Calculated properties

[r2SCAN] copper zinc zirconium selenide (Cu2ZnZrSe4) (Ama2): volume = 21.4 Å³/atom
[r2SCAN+D3(BJ)] ordered SnS0.2SeTe0.8 (P3m1), ε_biax = -2% in the (0001) plane: volume = 27.7 Å³/atom
[PBEsol] Cd-La-Ni compound Cd2LaNi (Cmcm), uniaxial strain ε = +1.5% along [010]: volume = 21.0 Å³/atom
[PBEsol] Sr2PtNiO6 (R-3), -1.5% biaxial strain in the (11-20) plane: volume = 11.5 Å³/atom
[PBEsol] Fe-Cu-Ga compound FeCu2Ga (P4/mmm): volume = 11.8 Å³/atom
[PET-OMAD-S (machine-learned potential)] barium indium telluride (Ba2InTe4) (P2_1/m): volume = 36.7 Å³/atom
[HSE06] BaMoO4 (I41/a), at 16 GPa: volume = 14.1 Å³/atom
[LAK] Ru-Ir-Co compound RuIrCo (P3m1) (remark: doubtful): volume = 13.6 Å³/atom
[r2SCAN] Ti-Cr-Ir-Zn compound TiCrIrZn (F-43m), spin-parallel state: volume = 14.2 Å³/atom
[PBEsol] GeSi8C (R3m): volume = 18.3 Å³/atom
[MACE-MPA-0 (machine-learned potential)] Eu-In compound EuIn2 (Imma): volume = 28.7 Å³/atom; vs experiment: EuIn2 (P63/mmc): volume = 28.11 Å³/atom (diffraction)
[r2SCAN+rVV10] Ga3N2P (R32): volume = 19.4 Å³/atom
[SevenNet-l3i5 (machine-learned potential)] rubidium yttrium indium bromide (RbYIn2Br6) (R3), ε_biax = -0.8% in the (10-10) plane: volume = 42.5 Å³/atom
[rVV10] C3Cl3N3 (C2/c): volume = 16.6 Å³/atom; vs experiment: C3Cl3N3 (Pmmn): volume = 21.63 Å³/atom (diffraction)
[r2SCAN] MgBAsO5 (P3_121): volume = 10.3 Å³/atom
[MACE-MPA-0 (machine-learned potential)] Ru-Pd compound RuPd5 (C2/m): volume = 15.1 Å³/atom